First-principles data

orthorhombic silicon disulfide, +1.2% [100] uniaxial strain
functional: r2SCAN+rVV10
volume: 24.3 Å³ per atom
experimental value: unstrained SiS2 (Ibam): volume 24.96 Å³/atom (diffraction)

Cu2La [P6/mmm, no. 191]
functional: DFT (r2SCAN)
volume: 20.6 Å³ per atom
experimental value: volume 20.76 Å³/atom (diffraction)

delafossite copper aluminum oxide [R-3m, no. 166], under 4 GPa pressure
functional: DFT (PBEsol)
volume: 9.7 Å³ per atom
experimental value: CuAlO2 (R-3m) at ambient pressure: volume 10.04 Å³/atom (diffraction)

SrZn2Sb2 [P-3m1], +3% biaxial strain in the (0001) plane
functional: PET-OMAD-S (machine-learned potential)
volume: 27.2 Å³ per atom
experimental value: unstrained SrZn2Sb2 (P-3m1): volume 27.06 Å³/atom (diffraction)

D022 TiAl3 [I4/mmm], at 6 GPa
functional: DFT (r2SCAN)
volume: 14.9 Å³ per atom

omeiite (OsAs2) [Pnnm, no. 58]
functional: DFT (r2SCAN)
volume: 17.1 Å³ per atom
experimental value: volume 16.66 Å³/atom (298 K, diffraction)

zinc-blende InSb [F-43m], at 8 GPa
functional: DFT (PBEsol)
volume: 30.3 Å³ per atom
experimental value: InSb (F-43m) at ambient pressure: volume 34.12 Å³/atom (diffraction)

rock-salt cesium chloride
functional: DFT (PBE)
volume: 44.2 Å³ per atom
experimental value: volume 43.24 Å³/atom (diffraction)

matlockite-type BaFI [P4/nmm, no. 129]
functional: DFT (PBEsol)
volume: 28.0 Å³ per atom
experimental value: volume 28.74 Å³/atom (diffraction)

rock-salt sodium fluoride [Fm-3m, no. 225]
functional: DFT (PBEsol)
volume: 12.5 Å³ per atom
experimental value: volume 12.49 Å³/atom (341 K, diffraction)

Mg3ZnS4 [P-43m]
functional: DFT (PBEsol)
volume: 21.7 Å³ per atom

AgMo3 [Pm-3m, no. 221]
functional: DFT (PBEsol)
volume: 15.4 Å³ per atom